ordered PtSi0.75Ge0.25 (space group Pm) / DFT-HSE06 (remark: without LO-TO splitting) / highest-frequency Γ mode without LO–TO splitting: 406 1/cm
Mg2HfZr3In6 (space group I4mm), at 4.5 GPa / PET-OMAD-S (machine-learned potential) (remark: without LO-TO splitting) / highest-frequency Γ mode without LO–TO splitting: 277 1/cm
SrYAgS2Se (space group Cmcm) / DFT-r2SCAN (remark: without LO-TO splitting) / highest-frequency Γ mode without LO–TO splitting: 277 1/cm
rock-salt indium arsenide, +2% (001) biaxial strain, out-of-plane dimension fixed / GFN1-xTB (tight binding) (remark: without LO-TO splitting) / highest-frequency Γ mode without LO–TO splitting: 213 1/cm [expt.: unstrained InAs (F-43m): highest zone-centre phonon 216.3 cm⁻¹ (Raman line scan)]
Cd3BeSeTe3 (space group Pmm2) / DFT-HSE06 (remark: without LO-TO splitting) / highest-frequency Γ mode without LO–TO splitting: 445 1/cm
CSi3 (space group P-6m2) / DFT-HSE06 (remark: without LO-TO splitting) / highest-frequency Γ mode without LO–TO splitting: 791 1/cm
KGaGeS4 (space group I-4) / MACE-MPA-0 (machine-learned potential) (remark: without LO-TO splitting) / highest-frequency Γ mode without LO–TO splitting: 354 1/cm
dicobalt carbide (Co2C) (space group Pnnm), ε_[100] = +1.2%, uniaxial / DFT-r2SCAN (remark: without LO-TO splitting) / highest-frequency Γ mode without LO–TO splitting: 687 1/cm
ScAuAg (space group I4mm), ε_[110] = +2%, uniaxial / PET-MAD-S 1.6 (machine-learned potential) (remark: without LO-TO splitting) / highest-frequency Γ mode without LO–TO splitting: 218 1/cm
ZrSSe (space group P21/m) / rVV10 (remark: without LO-TO splitting) / highest-frequency Γ mode without LO–TO splitting: 301 1/cm
ordered Mg0.4Cd0.4Zn0.2Se (space group Imm2) / DFT-r2SCAN (remark: without LO-TO splitting) / highest-frequency Γ mode without LO–TO splitting: 329 1/cm
NiAs-type niobium monosulfide, biaxial ε_∥ = +3%, (10-10) plane / DFT-PBEsol (remark: without LO-TO splitting) / highest-frequency Γ mode without LO–TO splitting: 367 1/cm
cupric oxide (CuO) (space group P4_2/mmc) / DFT-HSE06 (remark: without LO-TO splitting) / highest-frequency Γ mode without LO–TO splitting: 513 1/cm [expt.: CuO (monoclinic tenorite, C2/c): highest zone-centre phonon 633.5 cm⁻¹ (powder, in situ Raman)]
Hf2TiN (space group Immm) / DFT-HSE06 (remark: without LO-TO splitting) / highest-frequency Γ mode without LO–TO splitting: 643 1/cm
Cu3Ni4Ge2 (space group P-3m1) / DFT-PBEsol (remark: without LO-TO splitting) / highest-frequency Γ mode without LO–TO splitting: 255 1/cm
Pd2B (space group Pnnm) / DFT-HSE06 (remark: without LO-TO splitting) / highest-frequency Γ mode without LO–TO splitting: 573 1/cm
CsCuC2 (space group P4_2/mmc), ε_[110] = +0.75%, uniaxial / DFT-PBEsol (remark: without LO-TO splitting) / highest-frequency Γ mode without LO–TO splitting: 1951 1/cm [expt.: unstrained CsCuC2 (P42/mmc): highest zone-centre phonon 1945 cm⁻¹ (powder, Raman)]
Au3AgZn2 (space group P4/mmm), using the Au3AgCu2 cell parameters / DFT-r2SCAN (remark: without LO-TO splitting) / highest-frequency Γ mode without LO–TO splitting: 184 1/cm
TiNbCr4 (space group F-43m) / DFT-PBEsol (remark: without LO-TO splitting) / highest-frequency Γ mode without LO–TO splitting: 426 1/cm
Cu2Au2SnPbO4 (space group C2) / SevenNet-l3i5 (machine-learned potential) (remark: without LO-TO splitting) / highest-frequency Γ mode without LO–TO splitting: 506 1/cm
CsBa2TaO5 (space group Immm) / DFT-r2SCAN (remark: without LO-TO splitting) / highest-frequency Γ mode without LO–TO splitting: 678 1/cm
MgInCu3Ag (space group R3m) / DFT-PBEsol (remark: without LO-TO splitting) / highest-frequency Γ mode without LO–TO splitting: 297 1/cm
CaGe2O5 (space group P-1), +2% biaxial strain in the (100) plane / DFT-PBEsol (remark: without LO-TO splitting) / highest-frequency Γ mode without LO–TO splitting: 806 1/cm
TlNbOBr4 (space group C2), at 2 gigapascals / r2SCAN+rVV10 (remark: without LO-TO splitting) / highest-frequency Γ mode without LO–TO splitting: 665 1/cm